PBE+D3(BJ) gives nevskite (bismuth monoselenide) (-1.6% biaxial strain parallel to (0001)) a mean atomic volume of 28.6 Å^3/atom. Measurements on unstrained BiSe (Fm-3m) find a volume of 26.87 Å³/atom (diffraction). SCAN gives SiGe (Pmc2₁) a mean atomic volume of 21.3 Å^3/atom. PBE gives TiTa3NbC5 (Imm2) (-0.75% uniaxial strain along [001]) a mean atomic volume of 11.0 Å^3/atom. PBEsol gives EuAg₃Hg₂ (Cmmm) a mean atomic volume of 21.9 Å^3/atom. LDA gives Nb₂Ge (P3̄m1) a mean atomic volume of 17.6 Å^3/atom. r2SCAN predicts that ScCuSTe (Pmm2) (-2% [001] uniaxial strain) has a mean atomic volume of 21.5 Å^3/atom. PBE+D3(BJ) predicts that NaAgN₂O₄ (Cm) has a mean atomic volume of 13.6 Å^3/atom. In experiments on NaAgN2O4 (F222), the volume is 14.32 Å³/atom (diffraction). MACE-MPA-0 (machine-learned potential) gives LaRh₃Ga₂ (P6/mmm) a mean atomic volume of 17.9 Å^3/atom. PBE gives cubic Laves phase SrIr₂ (-3.6% [111] uniaxial strain) a mean atomic volume of 19.2 Å^3/atom. PBE gives PrMnCo (Ima2) (-2.4% biaxial strain parallel to (001)) a mean atomic volume of 15.6 Å^3/atom. SevenNet-l3i5 (machine-learned potential) gives Ta₂O₅ (ditantalum pentoxide) (Pbam) a mean atomic volume of 18.1 Å^3/atom. In the lab, Ta2O5 (Pmmm) shows a volume of 12.73 Å³/atom (diffraction). r2SCAN predicts that TiCoNi₂Al₂ (Amm2) (+0.8% [010] uniaxial strain) has a mean atomic volume of 12.4 Å^3/atom. MACE-MPA-0+D3(BJ) (machine-learned potential) predicts that sulvanite Cu3VS4 (P-43m) has a mean atomic volume of 18.8 Å^3/atom. As measured, it has a volume of 19.59 Å³/atom (diffraction). PBE gives VTi3Si2Ge2 (Pmmm) a mean atomic volume of 15.1 Å^3/atom. AM05 predicts that SnSiO4 (Pnc2) has a mean atomic volume of 9.9 Å^3/atom. PBEsol predicts that MgCo₃O₄ (P2/m) (-3.6% [010] uniaxial strain) has a mean atomic volume of 8.8 Å^3/atom.